DFT results

TiNb2Al2 in P4/mbm, tetragonal, neutral interstitial hydrogen atom, 30-atom cell, μi = μi(pure element) by r²SCAN+SOC -> formation energy -1.02 eV
chalcopyrite AgAlS2 in I-42d, tetragonal by MACE-MPA-0 (machine-learned potential) -> volume 21.8 Å³/atom [experimental value: volume 20.80 Å³/atom (diffraction)]
Ba4Sn2Bi5 in P-1, neutral Sn vacancy, 33-atom cell by PBEsol -> mean outward shift of the defect site's first shell of neighbours -0.212 Å, largest shift of a host atom 0.335 Å
Sn7Si5 in Pm, neutral Sn vacancy (site 7 of 7), 24-atom cell, Si-rich by optB86b-vdW (remark: doubtful: it includes the strain energy of another functional's geometry) -> formation energy 2.43 eV
V5Ni in Cmmm, (010) surface, 18.1 Å film by HSE06 -> work function 4.69 eV
cubic perovskite BaMoO3 in Pm-3m, cubic, titanium substituting for barium, 1 of 8 replaced by r²SCAN+D3(BJ)-ATM (remark: doubtful: the cell's symmetry or starting geometry may have kept it from a lower structure) -> density of states within about 0.4 eV of the Fermi level 0.374 states/eV per atom, spin polarisation near the Fermi level 0.87 %, net spin moment of the cell 2.037 μB, largest spin moment on one atom 1.803 μB
ramsdellite TiO2 in Pnma, Hf substituting for Ti, 1 in 8 by r²SCAN -> lattice constant a 9.507 Å, lattice constant b 2.997 Å, lattice constant c 4.917 Å, mean distance from the doped site to its 6 nearest neighbours 2.065 Å, change in volume per atom 3.009 %
CoNiCuSi in F-43m, neutral Ni-on-Cu antisite, 32-atom cell by r²SCAN+rVV10 -> density of states within about 0.4 eV of the Fermi level 0.531 states/eV per atom, spin polarisation near the Fermi level -23.99 %, largest spin moment on one atom 1.237 μB
Co2PtCu5 in Cmmm, orthorhombic, neutral interstitial carbon atom, 32-atom cell, μi = μi(pure element) by r²SCAN -> formation energy 1.24 eV
KSnH in P2_1/m, monoclinic, (010) slab, 11.4 Å thin film by r²SCAN -> ionization potential 3.02 eV
Ta2Se3 in P21/m, (010) surface, 5.0 Å film by HSE12 -> calculated band gap 1.19 eV
Sc3Pd2Ge4 in C2/m, monoclinic, arsenic substituting for germanium (9-fold site), 1 of 12 replaced by HSE06 -> density of states within about 0.4 eV of the Fermi level 0.254 states/eV per atom
V5GaAl2 in I4/mmm, tetragonal, (100) slab, 5.5 Å thin film by BEEF-vdW -> work function 4.63 eV
GaAl4NAs4 in Cm, monoclinic, neutral vacant aluminum site (site 1 of 4), 50-site supercell by r²SCAN -> mean outward shift of the defect site's first shell of neighbours -0.244 Å, largest shift of a host atom 0.398 Å
IrCoNi2Al4 in R-3m by PBEsol -> density of states within about 0.4 eV of the Fermi level 0.543 states/eV per atom, spin polarisation near the Fermi level -6.51 %, largest spin moment on one atom 0.369 μB
Ca2CoTeO6 in P21/c, Sr substituting for Ca, 1 in 8 by PBEsol+DMFT -> largest lasting moment of a d shell in the paramagnet 2.845 μB, largest instantaneous moment of a d shell 2.874 μB
Au3Cu7 in P-1, triclinic, neutral vacant copper site (site 4 of 4), Cu-rich case, periodic cell with 30 atoms by PET-OMAD-S (machine-learned potential) -> formation energy 0.85 eV
Nb4Mo3Cr in P4/mmm, tetragonal, (110) slab, 4.5 Å thin film by MACE-MPA-0 (machine-learned potential) -> surface energy 2.27 J/m2
AgCuSn in I4/mmm, tetragonal, (100) slab, 6.2 Å thin film by PBEsol -> density of states within about 0.2 eV of the Fermi level 0.415 states/eV per atom
SiC3O8 in C2 by r²SCAN -> mean distance from Si to its 4 nearest neighbours 1.637 Å, mean distance from C to its 4 nearest neighbours 1.396 Å
Nb15Rh in Pm-3m, cubic by PBEsol -> density of states within about 0.4 eV of the Fermi level 1.122 states/eV per atom
CoPt in I41/amd, (001) surface, 9.4 Å film by PBEsol -> mean distance to the nearest neighbour 2.565 Å, distance between the film's outermost nuclei 7.511 Å, shortest distance between two atoms 2.521 Å
VCo2Ga3 in P4/mmm, tetragonal by r²SCAN -> volume 12.3 Å³/atom
Fe5Co4 in I4/mmm, tetragonal by r²SCAN -> lattice constant a 8.529 Å, lattice constant c 2.823 Å, density 8.326 g/cm³, mean distance to the nearest neighbour 2.443 Å, shortest distance between two atoms 2.441 Å
Li7TaO6 in R3, S substituting for O (6-fold site), 1 in 24 by HSE06 -> substitution energy 3.21 eV
Hf3S2SeTe3 in Cm, monoclinic by rVV10 -> calculated band gap 0.00 eV
Sc4CoPd2Zn in R-3m, rhombohedral, (10-10) slab, 4.0 Å thin film by r²SCAN -> mean distance to the nearest neighbour 2.543 Å, distance between the film's outermost nuclei 3.234 Å, shortest distance between two atoms 2.269 Å
Y2ZnAl in Fm-3m, cubic, silver substituting for zinc, 1 of 8 replaced by PBEsol -> density of states within about 0.4 eV of the Fermi level 0.675 states/eV per atom
V3WRu2 in Cmmm, (010) surface, 19.1 Å film by r²SCAN+SOC -> density of states within about 0.2 eV of the Fermi level 0.735 states/eV per atom
antifluorite Mg2Ge in Fm-3m, Sn substituting for Mg, 1 in 32 by PBEsol -> substitution energy 1.27 eV
Ta3WN4 in C2, monoclinic by MACE-MPA-0 (machine-learned potential) -> transverse speed of sound in a polycrystal 2.831 km/s, elastic Debye temperature 429.2 K
CuInSeS in P1 by HSE06 -> formation energy -0.58 eV/atom